First-principles data

According to MACE-MPA-0 (machine-learned potential), SiSn (P3m1, No. 156) has an atomic volume of 27.4 Å³ per atom. At the DFT (PBEsol) level, Bi (Im-3m) (remark: doubtful) shows a ΔE relative to Cmce of 47.53 meV/atom. At the DFT (PBE) level, PdAu (I4/mmm, No. 139) shows an atomic volume of 16.6 Å³ per atom. At the rev-vdW-DF2 level, Ru2Si (P63/mmc, No. 194) (at 16 GPa) shows a density of electronic states g(E) within roughly 0.2 eV on either side of the Fermi level of 1.263 states/eV per atom. At the DFT (PBEsol) level, ScAl2N3 (P3m1) (-1% biaxial strain in the (0001) plane) shows a wavenumber of the lowest-lying optical phonon at the Brillouin zone centre (negative if imaginary) of 111.2 cm⁻¹ and a mean electronic dielectric constant ε_∞ of 5.635. At the DFT (r2SCAN) level, MgCd4ZnTe6 (Cm, No. 8) shows a conduction-band effective mass of 0.11 m_e. At the MACE-MPA-0 (machine-learned potential) level, TaMnB4 (R3m, No. 160) (remark: without LO-TO splitting) shows a maximum zone-center phonon frequency (no LO-TO splitting) of 925 cm⁻¹. According to DFT (r2SCAN), In6N5P (P3m1, No. 156) has a crystal density of 6.407 g/cm^3, an average nearest-neighbor distance of 2.197 Å, a cell length a of 3.633 Å, a unit cell dimension c of 17.91 Å and an average first-shell bond length around the In site of 2.189 Å. At the DFT (r2SCAN) level, Li2MgZrO4 (I-4m2, No. 119) (uniaxial strain ε = +0.8% along [001]) shows an average lateral strain of -0.131 %. At the PBE+D3(BJ) level, antimony selenide (Sb2Se3) (Pnma, No. 62) (uniaxial strain ε = -0.75% along [010]) shows an atomic volume of 26.3 Å³ per atom. Experimentally, unstrained Sb2Se3 (Pnma) has a volume of 27.09 Å³/atom (diffraction). At the DFT (PBE) level, marcasite-type cobalt diantimonide shows a density of electronic states g(E) within roughly 0.2 eV on either side of the Fermi level of 0.338 states/eV per atom. According to rev-vdW-DF2, SnGeSe2 (Cmc21, No. 36) (+0.8% equibiaxial strain in (100)) has a longest Se–X distance (X = first-shell neighbor) of 3.390 Å. According to hybrid DFT (HSE06), a sheet of InBCO has a theoretical band-gap energy of 2.01 eV. At the DFT (PBEsol) level, WMo5 (P2/m, No. 10) ([100] axis strained by -1.5%, remaining dimensions unchanged) shows a density of electronic states g(E) within roughly 0.2 eV on either side of the Fermi level of 0.588 states/eV per atom and a uniaxial stress (+ tensile, − compressive) of -6.809 GPa. At the PET-MAD-S 1.6 (machine-learned potential) level, SiGe7 (Amm2) shows an atomic volume of 23.9 Å³ per atom. According to GFN1-xTB (tight binding), GaAl2P3 (Imm2) has a polycrystalline shear modulus in the Voigt-Reuss-Hill approximation of 37.71 GPa and an E_VRH of 95.37 GPa. At the DFT (PBEsol) level, HgZnSeTe (Pmm2) (remark: without LO-TO splitting) shows a maximum zone-center phonon frequency (no LO-TO splitting) of 185 cm⁻¹. According to DFT (r2SCAN), a sheet of WS2 (-0.75% biaxial strain in its plane) has a strain energy E_s of 2.218 meV/atom and a mean in-plane 2D stress (positive = tensile) of -1.490 N/m. At the DFT (LDA) level, InGaSb2 (P3m1, No. 156) ((0001) in-plane biaxial strain of -3%, no out-of-plane cell relaxation) shows a wavenumber of the lowest-lying optical phonon at the Brillouin zone centre (negative if imaginary) of 25.88 cm⁻¹. At the MACE-MPA-0 (machine-learned potential) level, Ru4GeSi (P-6m2, No. 187) shows a wavenumber of the lowest-lying optical phonon at the Brillouin zone centre (negative if imaginary) of -93.24 cm⁻¹. According to DFT (r2SCAN), vanadium(II) bromide (VBr2) (P-3m1, No. 164) (remark: not the ground state) has a net magnetization of 1.00 Bohr magnetons per atom. At the DFT (PBE) level, PbSi2 (C2/m, No. 12) (+0.8% equibiaxial strain in (001)) shows an atomic volume of 26.8 Å³ per atom. At the DFT (PBE) level, MgZn3O4 (Pm, No. 6) shows a cell length a of 5.269 Å, a lattice constant b of 3.296 Å, a unit cell dimension c of 5.685 Å, a crystal density of 4.784 g/cm^3 and an average nearest-neighbor distance of 1.994 Å. According to PET-OMAD-S (machine-learned potential), niobium (Nb) ((001) in-plane biaxial strain of +1.5%, no out-of-plane cell relaxation) has a strain energy E_s of 7.610 meV/atom and a half-trace of the in-plane stress tensor (compression negative) of 4.508 GPa.